Simulation summary

In the lab, TbB2 (P6/mmm) shows a = 3.29, c = 3.878 Å (AlB2 type). LAK gives TbB2 (P6/mmm) a lattice constant a of 3.321 Å and a lattice constant c of 3.921 Å.
In experiments on NaBO2 (R-3c), a = 11.93, c = 6.46 Å. BLYP predicts that rhombohedral NaBO2 (R-3c, rhombohedral) has a lattice constant a of 12.019 Å and a lattice constant c of 6.731 Å.
Experimentally, TiN (Fm-3m) has a = 4.25 Å (rock-salt, annealed at 1700 C). r2SCAN meta-GGA gives TiN a lattice constant a of 4.241 Å.
Measurements on HfTe2 (P-3m1) find a = 3.951, c = 6.659 Å (CdI2 type). LAK gives 1T-HfTe2 a lattice constant a of 4.075 Å and a lattice constant c of 7.118 Å.
Experiment gives KMnF3 (Pm-3m) a = 4.19 Å (perovskite, cubic or pseudocubic perovskite cell). BEEF-vdW gives cubic KMnF3 a lattice constant a of 4.300 Å.
When PbWO4 (I41/a) is measured, a = 5.432, c = 12.048 Å (290 K, diffraction). rev-vdW-DF2 gives scheelite-type PbWO4 (I4_1/a, tetragonal) a lattice constant a of 5.492 Å and a lattice constant c of 12.086 Å.
When PtPb (P63/mmc) is measured, a = 4.258, c = 5.467 Å (anti-NiAs type, 298 K). DFT (PBE) predicts that NiAs-type PtPb has a lattice constant a of 4.389 Å and a lattice constant c of 5.554 Å.
r2SCAN+rVV10 gives monoclinic Rb4Ge(P2S6)2 (C2/c, monoclinic) a lattice constant a of 12.175 Å, a lattice constant b of 7.989 Å, a lattice constant c of 23.532 Å and a cell angle β of 100.16 degrees.
As measured, SiI4 (Pa-3) has a = 12.01 Å (cubic). HSEsol gives cubic SiI4 (Pa-3, cubic) a lattice constant a of 12.077 Å.
In experiments on Sm (R-3m), a = 3.621, c = 26.25 Å. revPBE+D3 gives rhombohedral Sm a lattice constant a of 3.589 Å and a lattice constant c of 25.857 Å.
r2SCAN+rVV10 predicts that TlInP2Se6 (P-1) has a lattice constant a of 6.470 Å, a lattice constant b of 7.585 Å, a lattice constant c of 12.169 Å, a cell angle α of 100.61 degrees, a cell angle β of 93.65 degrees and a cell angle γ of 113.30 degrees.
As measured, HfCo (Pm-3m) has a = 3.165 Å (primitive cubic, powder, mechanically alloyed). DFT (PBEsol) gives CsCl-type HfCo a lattice constant a of 3.109 Å.
AM05 predicts that L12 PdAu3 (Pm-3m) has a lattice constant a of 4.022 Å.
Experiment gives Sn2Ta2O7 (Fd-3m) a = 10.475 Å (pyrochlore, powder). r2SCAN+rVV10 predicts that pyrochlore Sn2Ta2O7 has a lattice constant a of 10.600 Å.
When MgCr2O4 (Fd-3m) is measured, a = 8.32 Å (H1_1 (spinel type), diffraction). r2SCANh predicts that spinel MgCr2O4 has a lattice constant a of 8.317 Å.
Measurements on CsIO3 (R3m) find a = 6.605, c = 8.087 Å (296 K, diffraction). RPBE predicts that CsIO3 (R3m) has a lattice constant a of 7.007 Å and a lattice constant c of 9.370 Å.
When PbCuAsS3 (Pmn21) is measured, a = 7.634 Å (X-ray back-reflection, on the paper's own axes). DFT-LDA predicts that seligmannite (PbCuAsS3) has a lattice constant a of 7.508 Å, a lattice constant b of 7.869 Å and a lattice constant c of 8.550 Å.
When LiAl(PO4)(OH) (P-1) is measured, a = 5.18, b = 7.15, c = 5.04 Å (triclinic montebrasite, structure determination from earlier work, on the paper's own axes). revPBE+D3 gives montebrasite (LiAl(PO4)(OH)) a lattice constant a of 5.026 Å, a lattice constant b of 5.214 Å, a lattice constant c of 7.024 Å, a cell angle α of 106.51 degrees, a cell angle β of 109.13 degrees and a cell angle γ of 98.22 degrees.
In the lab, Cd4As2Br3 (Pa-3) shows a = 12.625 Å (150 K, diffraction). r2SCANh gives cubic Cd4As2Br3 (Pa-3, cubic) a lattice constant a of 12.750 Å.
When BaZrO3 (Pm-3m) is measured, a = 4.192 Å (cubic perovskite, powder, 300 K, X-ray diffraction). PBE+D3 gives cubic BaZrO3 (Pm-3m, cubic) a lattice constant a of 4.203 Å.
Experiment gives La (P63/mmc) a = 3.76 Å (hcp). SCAN gives dhcp La a lattice constant a of 3.779 Å and a lattice constant c of 12.014 Å.
DFT-LDA gives monoclinic Na2Zn3(SeO3)4 (C2/c, monoclinic) a lattice constant a of 11.740 Å, a lattice constant b of 6.544 Å, a lattice constant c of 14.422 Å and a cell angle β of 90.80 degrees.
When Co2FeGa (Fm-3m) is measured, a = 5.741 Å (polycrystal, 295 K, powder X-ray diffraction). r2SCAN+D4 gives cubic Co2FeGa (Fm-3m, cubic) a lattice constant a of 5.654 Å.
In the lab, LaSe (Fm-3m) shows a = 6.06 Å (rock-salt). vdW-DF3-opt2 predicts that rock-salt LaSe (Fm-3m, cubic) has a lattice constant a of 6.061 Å.